Calculated properties

compound  space group  case  method  remark  result  observed
VGe$_{2}$ (vanadium germanide)  P6$_{2}$22, #180  -  HSE06  -  electronic density of states near the Fermi level (within about 0.2 eV) 0.434 states/eV per atom  -
C$_{3}$S$_{8}$  P$\bar{1}$, #2  -  rVV10  -  electron effective mass m* 1.44 m_e  -
MgZnSe$_{2}$ (magnesium zinc selenide)  P1, #1  -  LC-ωPBE  doubtful: it includes the strain energy of another functional's geometry  energy difference ΔE with respect to the Pmc21 ordered configuration 2.833 meV/atom  -
SnSi4O9  C2  at 4.5 GPa  HSE06  doubtful  electron effective mass m* 1.35 m_e  -
SiSn  P63mc  +3% biaxial strain in the (0001) plane  GFN1-xTB (tight binding)  -  energy difference ΔE with respect to the unstrained lattice 17.50 meV/atom; average in-plane stress (tensile positive) 3.283 GPa  -
CuCoCl$_{3}$I  P1, #1  -  PET-OMat-S (machine-learned potential)  -  Hill shear modulus 4.66 GPa; E$_{VRH}$ 11.15 GPa; ν$_{VRH}$ 0.196; longitudinal wave velocity of the polycrystalline aggregate 1.938 km/s; aggregate shear-wave velocity V$_{S}$ 1.192 km/s; Debye temperature from elastic wave velocities 126.0 K  -
C$_{8}$H$_{26}$Al$_{2}$N$_{4}$  P$\bar{1}$, #2  -  revM06  -  computed energy band gap 6.66 eV  -
Co2MnGa  Pm-3m  -  r2SCAN  -  formation energy from the elements -0.22 eV atom⁻¹  Co2MnGa (Fm-3m): formation enthalpy = -120 kJ/mol (powder, 298 K, high-temperature direct synthesis calorimetry)
ZnInSiN$_{3}$  Cc, #9  -  r2SCAN  -  directional harmonic mean hole mass ⟨1/m$_{h}$*⟩⁻¹ 0.813 m_e  -
C11H15CuCl2N2O2  P1  at 1 GPa  mTASK  -  directional harmonic mean hole mass ⟨1/m$_{h}$*⟩⁻¹ 3.751 m_e  -
RuGaC (ruthenium gallium carbide)  P2$_{1}$/m, #11  -  r2SCAN  -  electronic density of states near the Fermi level (within about 0.4 eV) 0.417 states/eV per atom  -
NbPt$_{3}$S$_{3}$Se$_{5}$  P3m1, #156  -  rVV10+SOC  -  electronic density of states near the Fermi level (within about 0.4 eV) 0.356 states/eV per atom  -
WSSe  P3m1, #156  -  HSE06+D3(BJ)  -  computed min. direct gap 1.586 eV  WSSe (alloy, P63/mmc): optical gap = 1.77 eV (1 layer, micro-photoluminescence peak)
AsTe$_{2}$  C2/m, #12  -  HSE06+D3  -  mean first-shell distance ⟨R⟩ for the Te site 2.677 Å  -
GaLuO$_{3}$ (gallium lutetium oxide)  P2/m, #10  -  PBEsol  -  mass density 5.160 g/cm³; mean nearest-neighbour (NN) spacing 1.881 Å; a 5.297 Å; unit-cell parameter b 3.350 Å; lattice constant c 10.62 Å; cell angle beta (conventional cell) 91.62 deg  GaLuO3 (phase not stated): density = 8.8 g/cm³
intermetallic Mn$_{2}$NiAl$_{3}$  P4/mmm, #123  -  MACE-MPA-0 (machine-learned potential)  -  bulk modulus K 138 GPa  -